Computed values

| formula | space group | system | functional | remark | net magnetization [μB per atom] | measured |
|---|---|---|---|---|---|---|
| VCu$_{2}$ | - | slab cut parallel to the (101) plane, parent-cubic {331} orientation, thickness of about 10 Å, with replacement of the outermost copper by gold | optPBE-vdW | - | 0.09 | - |
| MnNiCu$_{2}$ | I$\bar{4}$m2 | (100)-oriented surface, 5.4 Å thick | r2SCAN meta-GGA | - | 1.22 | - |
| RuIr2Co | P4/mmm | (110) surface, 7.5 Å film | DFT-LDA | doubtful | 0.28 | - |
| MnPd2Ga | - | (100) film, about 8 Å thick ({110} on the underlying tetragonal axes), with Cd for the outermost Ga | HSE06 hybrid DFT | - | 1.19 | - |
| NpPd2Ge2 | I4/mmm | (100) surface, 6.2 Å film | DFT (PBEsol) | - | 0.87 | - |
| RhNi$_{4}$Cu$_{4}$ | I4/mmm | (001)-oriented surface, 5.3 Å thick | DFT (PBEsol) | - | 0.39 | - |
| Fe2Ir | C2/m | (100) surface, 8.3 Å film | HSE06 hybrid DFT | - | 2.50 | - |
| TaNb3Co8 | Imm2 | - | r2SCAN meta-GGA | doubtful | 1.24 | - |
| SrCuCo2F8 | Cmmm | - | PBEsol+SOC | - | 0.58 | - |
| Sr$_{2}$CoTcO$_{6}$ | I4/m | - | HSE06 hybrid DFT | not the ground state | 0.20 | - |
| MoCo$_{2}$ | - | slab cut parallel to the (001) plane, ~8 Å slab cut parallel to the {0001} planes of the hexagonal parent structure | HISS | - | 1.08 | - |
| BaCoNiP$_{2}$ | - | slab cut parallel to the (100) plane, ca. 8 Å thick, outermost barium exchanged for europium | DFT (PBEsol) | - | 0.71 | - |
| RuIr2Co2 | - | (0001) film, about 10 Å thick (on the ordered crystal's own axes), with Ag for the outermost Ir | DFT (PBEsol) | doubtful | 0.49 | - |
| Ti$_{3}$Co$_{2}$Cu | - | slab cut parallel to the (110) plane, ca. 8 Å thick, outermost cobalt exchanged for rhodium | r2SCAN meta-GGA | - | 0.10 | - |
| Ru$_{7}$Co | P$\bar{6}$m2 | (11$\bar{2}$0)-oriented surface, 4.0 Å thick | DFT (PBEsol) | - | 0.22 | - |
| Fe$_{4}$Pd$_{3}$Ni | C2/m | - | DFT (PBEsol) | - | 1.61 | - |
| Rh$_{5}$Zn | - | slab cut parallel to the (101) plane, parent-cubic {331} orientation, thickness of about 10 Å, with replacement of the outermost rhodium by cobalt | DFT-LDA | - | 0.36 | - |
| Fe3GaAl | R-3m | (10-11) surface, 12.5 Å film | DFT (PBEsol) | - | 1.06 | - |
| HfZrCSi | - | slab cut parallel to the (110) plane, thickness ≈ 12 Å, indices referred to the ordered cell, Ti substituted for the outermost Si | HSE06 hybrid DFT | - | 0.27 | - |
| Ti$_{2}$CoGa$_{3}$ | P6$_{3}$/mmc | (10$\bar{1}$0)-oriented surface, 8.7 Å thick | DFT (PBEsol) | - | 0.17 | - |
| Co$_{3}$Pt$_{2}$Ni$_{4}$ | C2/m | (110)-oriented surface, 9.7 Å thick | HSE06 hybrid DFT | doubtful: the cells may be in different spin or electronic states, so their differences needn't come from the stated change | 1.19 | - |
| CoPt3 | I4/mmm | - | DFT (PBEsol) | - | 0.67 | Co0.25Pt0.75 (Pm-3m): saturation moment per atom 0.61 μB |
| VSnSe$_{4}$ | C2/m | - | HSE06+D3(BJ) | - | 0.17 | - |
| LuFe$_{4}$Ge$_{2}$ | - | slab cut parallel to the (100) plane, thickness ≈ 10 Å | r2SCAN meta-GGA | - | 1.19 | - |
| Fe7Co2 | P-3m1 | (10-10) surface, 3.4 Å film | DFT-LDA | - | 2.53 | - |
| nickel(II) tungstate | P2$_{1}$/c | (010)-oriented surface, 7.0 Å thick | BEEF-vdW | - | 0.33 | - |
| MnFe$_{2}$Ni$_{2}$ | P4/mmm | (110)-oriented surface, 6.9 Å thick | DFT (PBEsol) | doubtful | 1.67 | - |
| TiNbVSn | F$\bar{4}$3m | (110)-oriented surface, 9.1 Å thick | GAM | doubtful | 0.24 | - |
| Cs$_{2}$KCrBr$_{6}$ | Fm$\bar{3}$m | - | r²SCAN+rVV10 | - | 0.30 | - |
| FeCuO3 | R-3 | - | r²SCAN+rVV10 | not the ground state | 0.60 | - |
| MnCuGa | P$\bar{6}$m2 | (11$\bar{2}$0)-oriented surface, 6.1 Å thick | r2SCAN meta-GGA | - | 1.28 | - |
| Nd$_{2}$Fe$_{2}$O$_{3}$Se$_{2}$ | I4/mmm | (100)-oriented surface, 3.9 Å thick | PBEsol+SOC | - | 1.50 | - |